DFT results

When TiSi2GeO8 in P-1, no. 2 (under an applied pressure of 16 GPa) is calculated with PBEsol, the average volume per atom is 8.4 Å3/atom.
When CuSn3 in Pm-3m is calculated with PET-OMat-S (machine-learned potential), the formation energy per atom is 0.19 eV atom⁻¹.
When KNaTa2O6 in P4/mmm, no. 123 (under biaxial strain of -2.4% in the (110) plane) is calculated with PBE0@PBE, the theoretical minimum direct band gap is 4.884 eV.
When CaFeNbO5 in Cc, no. 9 is calculated with PBE+U, the average volume per atom is 13.8 Å3/atom.
We ran PBEsol on SrTiO3 (strontium titanate) in P63/mmc, no. 194 (+2% [1-100] uniaxial strain) and found that its theoretical minimum direct band gap is 1.887 eV. Experiment gives unstrained SrTiO3 (cubic perovskite) a smallest direct gap of 3.75 eV (298 K, Gamma-Gamma).
We ran PBEsol on Sn2ZrTiO6 in P4mm and found that its average volume per atom is 13.5 Å3/atom.
We ran PBE on CoAuIn2 in Cmmm, no. 65 (remark: doubtful) and found that its largest local spin magnetic moment μ_spin is 1.165 μ_B.
When B1 niobium carbide is calculated with r2SCAN, the formation energy per atom is -0.70 eV atom⁻¹. Measurements on it find a formation enthalpy of -139.8 kJ/mol (fcc, 298 K).
We ran PBE on an atomically thin sheet of TiReS3Se (remark: doubtful) and found that its work function φ is 5.57 eV.
We ran LDA on Hg2Ga2Se3Te in P3m1, no. 156 and found that its density of states within about 0.2 eV of the Fermi energy is 0.452 states/eV per atom.
When cubic potassium antimonide (under an applied pressure of 1 GPa) is calculated with MACE-MPA-0 (machine-learned potential), the average volume per atom is 35.3 Å3/atom. When K3Sb (Fm-3m) at ambient pressure is measured, the volume is 38.29 Å³/atom (diffraction).
When B2 CoAl in Pm-3m is calculated with MS2, the theoretical energy band gap is 0.00 eV. Experimentally, CoAl (Pm-3m) has a band gap of 0 eV (metallic, no gap).
When CoZnAl in F-43m, no. 216 is calculated with PBEsol, the density of states within about 0.2 eV of the Fermi energy is 0.544 states/eV per atom, the mean carrier speed at the Fermi energy is 5.614 10⁵ m/s, the Voigt–Reuss–Hill shear modulus is 33.98 GPa, the VRH Young's modulus is 93.19 GPa, the single-crystal elastic constant C11 is 174.0 GPa and the single-crystal elastic constant C12 is 93.93 GPa.
When CuAlO2 in P4mm is calculated with LDA (remark: without LO-TO splitting), the highest phonon wavenumber at q = 0 (without LO–TO splitting) is 845 cm-1. Experimentally, CuAlO2 (rhombohedral delafossite, R-3m) has a highest zone-centre phonon of 767.2 cm⁻¹ (Raman spectroscopy).
When InScN2 in P-4m2, no. 115 (in the GaScN2 lattice) is calculated with LDA, the theoretical minimum direct band gap is 2.566 eV.
When BaPbSn2O6 in P4/mmm (+1.2% shear strain between [100] and [001]) is calculated with PBEsol, the theoretical minimum direct band gap is 1.800 eV.
We ran PBEsol on Ru5NiGe3Si3 in Imm2, no. 44 and found that its formation energy per atom is -0.40 eV atom⁻¹.
We ran PBEsol on Pb2HfTiO6 in P4/mmm (at 15 GPa) and found that its theoretical energy band gap is 1.54 eV.
When Ru (ruthenium) is calculated with LDA, the density of states within about 0.2 eV of the Fermi energy is 0.791 states/eV per atom and the mean carrier speed at the Fermi energy is 6.620 10⁵ m/s.
When In2SeS in Pmn21, no. 31 is calculated with PBEsol, the effective mass of electrons is 0.19 m_0.
When Nb3W3Co6Cu in Cm, no. 8 is calculated with PET-OMat-S (machine-learned potential) (remark: without LO-TO splitting), the highest phonon wavenumber at q = 0 (without LO–TO splitting) is 356 cm-1.
When MgScGaO4 in R3m (+1.6% biaxial strain in the (0001) plane, other dimensions held) is calculated with LDA, the effective mass of electrons is 0.40 m_0.
When Sr6CN2S in P4/mmm, no. 123 is calculated with PBEsol, the average volume per atom is 24.5 Å3/atom.
We ran GFN1-xTB (tight binding) on SnSi5C4Ge2 in P3m1, no. 156 (under biaxial strain of +1.5% in the (10-10) plane) and found that its average volume per atom is 15.3 Å3/atom.
When Ge3Sb4 in Fd-3m, no. 227 is calculated with PBE, the ρ is 5.692 g/cm3, the average distance from each atom to its closest neighbor is 2.747 Å, the a is 11.80 Å and the average Sb-site bond length (4 nearest neighbors) is 2.828 Å.
When brizziite (sodium antimonate) (under biaxial strain of -0.5% in the (0001) plane) is calculated with PET-OMat-S (machine-learned potential), the E_strain is 0.564 meV atom⁻¹ and the ⟨σ_∥⟩ (tension positive) is -1.340 GPa.
When KCdCO3F in P-6m2, no. 187 is calculated with PBE, the average volume per atom is 14.7 Å3/atom. In experiments on it, the volume is 14.44 Å³/atom (293 K, diffraction).
When TaS2 in R-3m is calculated with LDA, the density of states within about 0.2 eV of the Fermi energy is 0.466 states/eV per atom and the mean carrier speed at the Fermi energy is 5.520 10⁵ m/s.
We ran PBE on Pb2ZrNbO6 in P4mm, no. 99 (remark: doubtful: it includes the strain energy of another functional's geometry) and found that its formation energy per atom is -2.20 eV atom⁻¹.
We ran HSE06 on Sr2CoTeO6 in I4/m and found that its largest local spin magnetic moment μ_spin is 2.591 μ_B. Experiment gives Sr2CoTeO6 (P21/c) an ordered moment of 2.15 μB (for Co, 2.9 K, neutron powder diffraction).
We ran PBE on TiSi2O6 in C2, no. 5 (in the Si2GeO6 lattice) and found that its m_h* (harmonic average over directions) is 2.041 m_0.
We ran PET-OMAD-S (machine-learned potential) on HgBiAlTe4 in I-4, no. 82 and found that its Voigt–Reuss–Hill shear modulus is 6.09 GPa, its VRH Young's modulus is 16.94 GPa, its single-crystal elastic constant C11 is 40.98 GPa, its single-crystal elastic constant C12 is 30.78 GPa, its single-crystal elastic constant C13 is 18.60 GPa and its single-crystal elastic constant C33 is 26.71 GPa.